MoNb2CN2 (space group P-6m2) by LDA -> ΔH_f -1.08 eV/atom
HfTi3Si4 (space group Pmn21), Pmn21 atomic arrangement with 40% mixed pairs by LAK (remark: doubtful: it includes the strain energy of another functional's geometry) -> ΔH_f -0.72 eV/atom
ZrTiP2Br2, sheet by HSE06 (remark: doubtful: this k-mesh is coarse for a metal) -> work function 5.09 eV
platinum(IV) sulfide, sheet, in-plane ε_xx = ε_yy = +1% by GFN1-xTB (tight binding) -> reciprocal of the direction-averaged inverse hole effective mass 1.774 mₑ, strain energy 1.913 meV atom⁻¹, average in-plane stress (tensile positive) 0.784 N/m
Al2B3N3P2 (space group Cm), 20 GPa by PBE (remark: doubtful) -> conduction-band effective mass 0.59 mₑ
HfZr3S8 (space group P-43m) by PBE -> D_calc 4.742 g/cm^3, nearest-neighbor distance averaged over all atoms 2.549 Å, unit-cell parameter a 6.284 Å, S-site bond length averaged over the 2 nearest neighbours 2.625 Å
hafnium mononitride (space group P63/mmc) by PBE -> D_calc 13.60 g/cm^3, nearest-neighbor distance averaged over all atoms 2.275 Å, unit-cell parameter a 3.155 Å, unit cell dimension c 5.452 Å, min. NN distance for Hf 2.275 Å; vs measured: HfN (cubic, Fm-3m): density 13.84 g/cm³ (theoretical)
SnGeTe2 (space group Pmn21), -0.8% biaxial strain in the (010) plane by rVV10 -> cell volume per atom 31.6 Å³ per atom
SnSi4Ge5 (space group I-4m2), uniaxially strained by -0.5% along [110] by LDA -> cell volume per atom 21.7 Å³ per atom
SnGeN2 (space group Ima2), strained +3.6% in shear between [001] and [100] by PBEsol -> conduction-band effective mass 0.26 mₑ
CuAu-I ordered InGaAs2 (space group P-4m2) by PBEsol -> cell volume per atom 25.8 Å³ per atom
LiPt2Ge (space group Fm-3m) by SevenNet-l3i5 (machine-learned potential) -> ΔH_f -0.55 eV/atom
magnesium tin nitride (space group R3m), 2.5 GPa by PBE -> theoretical energy gap 0.00 eV; vs measured: MgSnN2 (alloy, Fm-3m) at ambient pressure: band gap 2.3 eV
WMo2N3 (space group P-6m2) by PBEsol -> average DOS within approximately ±0.4 eV of the Fermi level 0.459 states/eV per atom
WC-type niobium mononitride (space group P-6m2), +1% isotropic strain within the (0001) plane by PET-MAD-S 1.6 (machine-learned potential) -> lowest Γ-point phonon frequency excluding acoustic modes (imaginary reported as negative) 493.1 1/cm
IrCS4 (space group P21/c), uniaxially strained by -1.5% along [100] by PBE -> average DOS within approximately ±0.4 eV of the Fermi level 0.132 states/eV per atom
BaSrTi2O6 (space group I4mm), -2.4% biaxial strain in the (001) plane by r²SCAN (remark: doubtful) -> conduction-band effective mass 0.64 mₑ
strontium selenogallate (space group Cccm) by GLLB-SC -> theoretical energy gap 3.19 eV
MnCoSn2 (space group Fm-3m) by WC (remark: not the ground state) -> average DOS within approximately ±0.2 eV of the Fermi level 1.494 states/eV per atom, Fermi velocity averaged over the Fermi surface 2.170 10⁵ m/s, spin polarisation near the Fermi level -54.56 %, largest atomic spin magnetic moment 2.469 μ_B
MgGeO2 (space group P4mm) by r²SCAN -> conduction-band effective mass 0.54 mₑ
HfPtSi4 (space group Amm2), on the lattice of TiPtSi4 by PBEsol -> theoretical energy gap 0.00 eV
SmB5P (space group P4mm), uniaxially strained by +1.2% along [001] by PBE -> unit-cell parameter a 4.230 Å, unit cell dimension c 4.590 Å, D_calc 4.758 g/cm^3, nearest-neighbor distance averaged over all atoms 1.866 Å, minimum first-shell coordination distance d_min of P 1.853 Å, largest P–ligand distance in the first coordination shell 2.029 Å
BiVSe4 (space group P21/m), initial space group P21/m by PET-OMat-S (machine-learned potential) -> energy relative to the Cmcm phase -8.19 meV atom⁻¹
Li2F3 (space group R-3c) by r²SCAN (remark: doubtful: it includes the strain energy of another functional's geometry) -> ΔH_f -2.32 eV/atom
Mn3AlC (space group Pm-3m), without spin polarization by LDA (VWN) -> theoretical energy gap 0.00 eV
BaSrHf2O6 (space group P4/mmm) by PBEsol -> cell volume per atom 14.0 Å³ per atom
antiperovskite La3AlC, -3% isotropic strain within the (001) plane by PBE+D3(BJ) -> cell volume per atom 26.5 Å³ per atom
α-PbO2-type SnO2 (space group Pbcn), -2.25% uniaxial strain along [100] by PBEsol -> cell volume per atom 11.9 Å³ per atom; vs measured: unstrained SnO2 (P42/mnm): volume 11.92 Å³/atom (diffraction)
Na2H2OTe (space group Pm) by LDA -> conduction-band effective mass 0.30 mₑ
MgZn4CdO6 (space group C2) by PBE0@PBE -> theoretical energy gap 3.15 eV
TiW (space group Cmmm), +1.6% biaxial strain in the (010) plane by PBE -> lowest Γ-point phonon frequency excluding acoustic modes (imaginary reported as negative) 140.9 1/cm
2H-carborundum (space group P63mc) by PBE+D4 -> theoretical energy gap 2.31 eV; vs measured: band gap 3.35 eV (2H, indirect)